Simulation summary

compound, symmetry, functional, density [g/cm³], mean distance to the nearest neighbour [Å], lattice constant a [Å], mean distance from the Sc site to its 4 nearest neighbours [Å], experiment
half-Heusler ScPtSb, #216, PBE, 9.205, 2.768, 6.391, 2.768, a = 6.312 Å (powder)